DFT results

r2SCANh predicts that double perovskite lanthanum magnesium titanate has a volume of 12.1 Å³/atom. Experiment gives it a volume of 12.10 Å³/atom (diffraction).
r2SCAN meta-GGA predicts that the (101) surface of Co7Al3 in C2/m has a work function of 4.82 eV.